| formula | space group | case | theory | remark | result | observed |
|---|---|---|---|---|---|---|
| GaSi3Sr4 | Pmm2 | +0.5% uniaxial strain along [001] | r²SCAN | - | density of states within about 0.2 eV of the Fermi level 0.270 states/eV per atom; energy relative to the unstrained cell 0.122 meV/atom; uniaxial stress, positive in tension 0.317 GPa | - |
| B4NbTi3 | R-3m | - | PBEsol | - | formation energy -0.43 eV per atom | - |
| CrMoO6V2 | R3 | - | r²SCAN | doubtful | theoretical band gap 0.00 eV | - |
| SnGe3Si6 | Imm2 | - | MACE-MPA-0 (machine-learned potential) | - | elastic Debye temperature 355.9 K | - |
| Al3Ga5SSe7 | P3m1 | at 2 GPa | HSE06+D3 | - | theoretical smallest direct gap 1.848 eV; hole mass (harmonic mean over directions) 0.457 m_e | - |
| PbSr5Te6 | P-31m | - | PBEsol | - | shear modulus (Hill average) 19.88 GPa; Young's modulus (Hill average) 50.47 GPa; elastic constant C11 54.72 GPa; elastic constant C12 27.00 GPa; elastic constant C13 23.63 GPa | - |
| wurtzite aluminium nitride | P6_3mc | +1.5% shear strain between [1-100] and [11-20] | PBEsol | - | hole mass (harmonic mean over directions) 0.681 m_e; energy relative to the unstrained cell 0.892 meV/atom; shear stress 1.825 GPa | - |
| RbCrSe2O8 | P-3 | on the lattice of RbCrS2O8 | mBJ | - | magnetic moment 0.25 μB per atom | - |
| GaMgPd6 | P4/mmm | - | PET-OMAD-S (machine-learned potential) | - | bulk modulus 154 GPa | - |
| In2N6Sc3Y | Amm2 | -1.2% biaxial strain in the (001) plane | PBEsol | doubtful | electron effective mass 0.36 electron masses | - |
| BGeNi4 | P4/mmm | on the lattice of Ni4BSi | optB88-vdW | - | density of states within about 0.2 eV of the Fermi level 0.338 states/eV per atom | - |
| Fe4MgTi | F-43m | - | SevenNet-0 (machine-learned potential) | - | shear modulus (Hill average) 62.99 GPa; Young's modulus (Hill average) 165.1 GPa; elastic constant C11 210.2 GPa; elastic constant C12 112.5 GPa; elastic constant C44 74.66 GPa; Poisson's ratio (Hill average) 0.310 | - |
| Be2F5K | C2 | -0.5% uniaxial strain along [001] | HSE06 | - | theoretical smallest direct gap 9.500 eV; energy relative to the unstrained cell 0.120 meV/atom; uniaxial stress, positive in tension -0.122 GPa | - |
| InLa3N2 | P6_3/mmc | - | PET-OMat-S (machine-learned potential) | - | bulk modulus 66 GPa | - |
| Co2Mn | Fd-3m | - | WC | - | magnetic moment 2.20 μB per atom | - |
| InMg2Pt2Zn | P-4m2 | - | MACE-MPA-0 (machine-learned potential) | - | elastic constant C44 9.76 GPa; Poisson's ratio (Hill average) 0.407; longitudinal speed of sound in a polycrystal 3.320 km/s; transverse speed of sound in a polycrystal 1.313 km/s; elastic Debye temperature 162.3 K | - |
| C3TaTiV | Imm2 | - | PBEsol | - | volume 9.9 Å³ per atom | - |
| plutonium(III) bromide | - | freestanding sheet | LDA | - | magnetic moment 1.25 μB per atom | - |
| Ag5Zn2 | I4/mmm | - | PBEsol | - | bulk modulus 113 GPa | - |
| Ba2LaO6Ru | R-3 | -1.6% uniaxial strain along [1-100] | PBEsol | - | volume 15.4 Å³ per atom | unstrained Ba2LaO6Ru (P-1): volume = 15.59 Å³/atom (diffraction) |
| Cs2H2Te | C2/c | +1% biaxial strain in the (010) plane | PBEsol | - | volume 33.9 Å³ per atom | - |
| AlBaGeH | P3m1 | +1% uniaxial strain along [0001] | TASK | - | hole mass (harmonic mean over directions) 0.954 m_e | - |
| C10H4F2O2Se | Pnma | - | r²SCANh | - | theoretical band gap 4.09 eV | - |
| HfSnPtS6 | P3m1 | - | rev-vdW-DF2 | - | electron effective mass 0.50 electron masses | - |